DFT results

DFT (PBEsol) predicts that α-PbO2-type germanium dioxide [Pbcn] has a lattice constant a of 4.328 Å, a lattice constant b of 5.348 Å, a lattice constant c of 4.792 Å, a density of 6.266 g/cm³ and a mean distance to the nearest neighbour of 1.876 Å. Experimentally, GeO2 (tetragonal, P42/mnm) has a density of 6.239 g/cm³ (298 K).
DFT (PBEsol) predicts that CdSrK2Sb2 [Pmc2_1] has a lattice constant a of 4.916 Å, a lattice constant b of 9.801 Å, a lattice constant c of 8.144 Å, a density of 4.416 g/cm³ and a mean distance to the nearest neighbour of 3.159 Å. Experiment gives it a = 4.932, b = 9.81, c = 8.191 Å (X-ray diffraction, on the paper's own axes).
DFT (PBEsol) gives ScMgKN2 [P-4m2] (pressure: 3 GPa) a lattice constant a of 3.849 Å, a lattice constant c of 5.988 Å, a density of 2.552 g/cm³, a mean distance to the nearest neighbour of 2.259 Å and a mean distance from the Sc site to its 4 nearest neighbours of 2.102 Å.
rev-vdW-DF2 gives Nb2Mo2SSe7 [P3m1] a lattice constant a of 3.362 Å, a lattice constant c of 25.64 Å, a density of 6.370 g/cm³ and a mean distance to the nearest neighbour of 2.551 Å.